First-principles data

When GaLaN2 in #152 (-3.6% strain along [0001], no Poisson relaxation) is calculated with mBJ (remark: doubtful), the hole mass (harmonic mean over directions) is 1.587 m_e.

When Ta4Zr in #69 is calculated with EAM (force field) (remark: without LO-TO splitting), the highest zone-center phonon frequency is 186 cm-1.

When XeF2 in #139 (under an applied pressure of 2 GPa) is calculated with TM, the computed band gap is 2.88 eV.

We ran PET-MAD-S 1.6 (machine-learned potential) on Al4Ga3P6Sb in #160 and found that its bulk modulus is 75 GPa.

When Li4Co7O16 in P21 is calculated with PBEsol+SOC, the net magnetic moment is 0.41 μB/atom.

We ran DFT-LDA on NaBrF6 in #166 and found that its lowest optical phonon at the zone centre (negative if imaginary) is -62.49 cm⁻¹.

When SnHgLi2SSe3 in #8 is calculated with rev-vdW-DF2 (remark: doubtful: it includes the strain energy of another functional's geometry), the formation energy is -0.71 eV/atom.

When monoclinic NaSbS2 in #15 (initial structure: P-1) is calculated with r2SCAN meta-GGA, the volume is 24.1 Å³/atom. When NaSbS2 (P-1) is measured, the volume is 23.95 Å³/atom (diffraction).

We ran HSE06 hybrid DFT on Pt2Ta3ZrGe4 in #8 and found that its density of states within about 0.2 eV of the Fermi level is 0.286 states/eV per atom.

When MoZr2Si2 in #127 is calculated with PET-OMAD-S (machine-learned potential), the lowest optical phonon at the zone centre (negative if imaginary) is 98.37 cm⁻¹.

When AlIr7 in #225 is calculated with LAK, the computed band gap is 0.00 eV.

We ran vdW-DF2 on U2Cs2O7 in #12 (+0.75% biaxial strain parallel to (001)) and found that its energy relative to the unstrained cell is 1.131 meV/atom and its mean in-plane stress, positive in tension is 1.221 GPa.

When C16H11IS in #1 is calculated with DD-r²SCANH, the computed band gap is 3.28 eV.

When Hf2Nb2Ge3 in C2/m is calculated with r2SCAN meta-GGA, the mean distance from the Ge site to its 6 nearest neighbours is 2.696 Å.

When GaCdSiN3 in #9 is calculated with HSE06 hybrid DFT, the onset of strong absorption (10 per μm) is 4.438 eV, the reflectance at 589 nm is 14.64 %, the refractive index at 589 nm is 2.239, the extinction coefficient at 589 nm is 0.000, the refractive index at 193 nm is 2.779 and the extinction coefficient at 193 nm is 0.794.

We ran DFT (PBEsol) on AuRbSe in #63 (-1% biaxial strain parallel to (001)) and found that its mean electronic relative permittivity is 4.919, its long-wavelength refractive index (mean over directions) is 2.218 and its lowest optical phonon at the zone centre (negative if imaginary) is 11.06 cm⁻¹.

When PbRhZrLi in #216 is calculated with LDA (VWN) (remark: doubtful), the hole mass (harmonic mean over directions) is 0.910 m_e.

When SnBa2Te3 in #15 (under an applied pressure of 1.5 GPa) is calculated with DFT (PBEsol) (remark: doubtful), the hole mass (harmonic mean over directions) is 0.898 m_e.

We ran DFT (PBEsol) on Ti2LaKO6 in #38 (Amm2 symmetry before relaxation) and found that its volume is 11.8 Å³/atom.

We ran GFN1-xTB (tight binding) on alpha-Ga4GeO8 in C2/m (+3% uniaxial strain along [010]) and found that its energy relative to the unstrained cell is 5.049 meV/atom and its uniaxial stress, positive in tension is 4.595 GPa.

When Ag3CoCu6Al2 in Cm (on the lattice of Ru3CoCu6Al2) is calculated with HSE06 hybrid DFT, the density of states within about 0.4 eV of the Fermi level is 0.236 states/eV per atom, the spin polarisation near the Fermi level is -6.80 % and the largest spin moment on one atom is 2.009 μB.

When SnCuU in #194 is calculated with DFT (PBEsol), the lattice constant a is 4.844 Å, the lattice constant c is 5.636 Å, the density is 12.19 g/cm³, the mean distance to the nearest neighbour is 2.804 Å, the shortest distance from Cu to its first shell of neighbours is 2.797 Å and the longest distance from Cu to its first shell of neighbours is 3.132 Å.

When BeZn3S3Se in Cm is calculated with DFT (PBEsol), the mean electron effective mass is 0.20 m_e.

When VMn2GaO6 in R3 (-1.6% biaxial strain in the (0001) plane) is calculated with DFT (PBEsol), the density of states within about 0.2 eV of the Fermi level is 0.426 states/eV per atom, the spin polarisation near the Fermi level is 93.89 %, the largest spin moment on one atom is 3.475 μB, the energy relative to the unstrained cell is 6.353 meV/atom and the mean in-plane stress, positive in tension is -5.907 GPa.

We ran PET-OMAD-S (machine-learned potential) on alpha-Li3N (-2% biaxial strain parallel to (0001)) and found that its volume is 10.4 Å³/atom. When unstrained Li3N (P6/mmm) is measured, the volume is 11.36 Å³/atom (diffraction).

When Cu2BeI4 in #121 is calculated with GFN1-xTB (tight binding) (remark: without LO-TO splitting), the highest zone-center phonon frequency is 527 cm-1.

We ran DFT (PBEsol) on Rh6NdGe4 in #187 (under an applied pressure of 12 GPa) and found that its volume is 14.6 Å³/atom.

We ran MACE-MPA-0 (machine-learned potential) on Ta2In3 in P4/m and found that its bulk modulus is 125 GPa.

We ran r2SCAN meta-GGA on Hf2InP in P63/mmc (+0.75% biaxial strain in the (0001) plane) and found that its strain normal to the (0001) plane is -0.748 %.

When PtWHf2 in #123 is calculated with r2SCAN meta-GGA, the density of states within about 0.2 eV of the Fermi level is 0.634 states/eV per atom, the mean Fermi velocity is 4.753 10⁵ m/s, the shear modulus (Hill average) is 69.99 GPa, the Young's modulus (Hill average) is 187.1 GPa, the elastic constant C11 is 272.8 GPa and the elastic constant C12 is 174.0 GPa.

We ran MACE-MPA-0+D3(BJ) (machine-learned potential) on LaAgSeTe in R-3m (remark: without LO-TO splitting) and found that its highest zone-center phonon frequency is 173 cm-1.

We ran HISS on CoFeCaC2 in #119 and found that its lowest optical phonon at the zone centre (negative if imaginary) is 128.1 cm⁻¹.